{"formula": "Y3ONS2", "sg": "C2/m", "xc": "HSE06", "theoretical minimum direct band gap [eV]": 3.35}
{"formula": "Zn2GeSiP4", "sg": "No. 82", "xc": "HSE06", "theoretical minimum direct band gap [eV]": 2.07, "theoretical SOC-corrected band gap [eV]": 1.87}
{"formula": "HfSiO4", "sg": "I41/amd", "xc": "HSE06", "theoretical minimum direct band gap [eV]": 7.61, "theoretical density [g/cc]": 6.94, "energy relative to the most stable decomposition products [meV atom⁻¹]": -22, "measured": "density 6.97 g/cm³ (zircon type (hafnon), synthetic)"}
{"formula": "LiGaO2", "sg": "Pna21", "xc": "HSE06", "theoretical minimum direct band gap [eV]": 5.09, "measured": "band gap 5.6 eV (orthorhombic)"}
{"formula": "Mg6SeS5", "sg": "No. 12", "xc": "HSE06", "theoretical minimum direct band gap [eV]": 3.62}
{"formula": "InAsS3", "sg": "No. 36", "xc": "HSE06", "theoretical minimum direct band gap [eV]": 2.06}
{"formula": "Sm3GaO6", "sg": "Cmc21", "xc": "HSE06", "remark": "4f levels left out", "theoretical minimum direct band gap [eV]": 5.47, "theoretical SOC-corrected band gap [eV]": 5.31}
{"formula": "Mn2FeTaO6", "sg": "No. 146", "xc": "HSE06", "theoretical minimum direct band gap [eV]": 2.92, "theoretical density [g/cc]": 6.62, "energy relative to the most stable decomposition products [meV atom⁻¹]": 33}
{"formula": "spinel ZnCr2Se4", "xc": "HSE06", "theoretical minimum direct band gap [eV]": 1.36, "measured": "band gap 1.3 eV (295 K, optical)"}
{"formula": "LiBaP3O9·3H2O", "sg": "P-1", "xc": "r²SCAN0", "theoretical minimum direct band gap [eV]": 8.48, "theoretical density [g/cc]": 2.73, "energy relative to the most stable decomposition products [meV atom⁻¹]": 45}
{"formula": "infinite-layer SrCuO2", "sg": "P4/mmm", "xc": "r²SCAN", "theoretical minimum direct band gap [eV]": 0.88, "measured": "SrCuO2 (Cmcm): optical gap 1.42 eV (roughly, for light polarised along the Cu–O chains, at 300 K, by optical absorption and photoreflectance, on a single crystal)"}
{"formula": "BaBS3", "sg": "No. 1", "xc": "HSE06", "theoretical minimum direct band gap [eV]": 2.65}
{"formula": "Cu6CrO8", "sg": "No. 225", "xc": "HSE06", "theoretical minimum direct band gap [eV]": 2.00, "theoretical density [g/cc]": 5.08, "energy relative to the most stable decomposition products [meV atom⁻¹]": 106}
{"formula": "Sr4RuNbO8", "sg": "Cmmm", "xc": "r²SCAN", "theoretical minimum direct band gap [eV]": 0.20, "theoretical SOC-corrected band gap [eV]": 0.15}
{"formula": "Zn5SeS4", "sg": "No. 119", "xc": "HSE06", "theoretical minimum direct band gap [eV]": 2.96, "theoretical density [g/cc]": 4.31, "energy relative to the most stable decomposition products [meV atom⁻¹]": 6}
{"formula": "Gd4Ga2O9", "sg": "P21/c", "xc": "HSE06", "theoretical minimum direct band gap [eV]": 5.23}